We ran GW (G0W0 from PBE) on wurtzite OZn (P6_3mc) (+1.5% strain applied along the [0001] axis) and found that its computed band gap is 1.98 eV. Measurements on unstrained OZn (wurtzite, P63mc) find a band gap of 3.2 eV.

When Mn3O2F4 (Pmn21) is calculated with DFT (PBE), the computed band gap is 0.00 eV.

When tetragonal GeO2 (shear strain of +3.38% between the [110] and [001] directions) is calculated with r2SCAN meta-GGA, the computed band gap is 2.29 eV. When unstrained GeO2 (rutile, P42/mnm) is measured, the optical gap is 5.35 eV (direct-allowed transition).

We ran DFT (PBEsol) on monoclinic PbSe2Te2Zn3 (Pm) and found that its computed band gap is 0.50 eV.

When matlockite (ClFPb) (P4/nmm) (at 6 GPa) is calculated with PBE0, the computed band gap is 5.16 eV. When ClFPb (P4/nmm) at ambient pressure is measured, the optical gap is 4.59 eV (single crystal, transmission edge).

When TaSF2 (P4/mmm) is calculated with r2SCAN meta-GGA, the computed band gap is 0.00 eV.

We ran HSE06@PBE on cubic Br3CsSn (+2% uniaxial deformation along [110], cell otherwise fixed) and found that its computed band gap is 1.29 eV.

We ran HSEsol on tetragonal CuInSe2 (P-4m2) (at 1 GPa) and found that its computed band gap is 0.63 eV. When CuInSe2 (phase not stated) is measured, the band gap is 1.03 eV (single crystal, band-to-band emission peak, p-type, photoluminescence).

When a sheet of GeSe is calculated with HSE06@PBE, the computed band gap is 1.55 eV.

We ran PBE0@PBE on a free-standing 2D crystal of SSeW and found that its computed band gap is 3.04 eV.

We ran HSE06@PBE on Sn2GeSiO8 (Pm) (+0.75% biaxial strain in the (001) plane) and found that its computed band gap is 3.26 eV.

We ran SCAN on orthorhombic Ge2O6Sn (C222) and found that its computed band gap is 2.86 eV.

We ran DFT (PBEsol) on Cu6Ir3Pt (P-6m2) (at 6 GPa) and found that its computed band gap is 0.00 eV.

We ran DFT (PBE) on trigonal AlO4Sb (P3_121) ((0001) in-plane biaxial strain of +1.5%) and found that its computed band gap is 2.69 eV.

We ran GW (G0W0 from PBE) on hexagonal ordered Si0.5Sn0.5 (P6_3mc) and found that its computed band gap is 0.62 eV.

When monoclinic Ge4Ni3Pd (Pm) ((010) in-plane biaxial strain of -2.4%) is calculated with DFT-LDA, the computed band gap is 0.00 eV.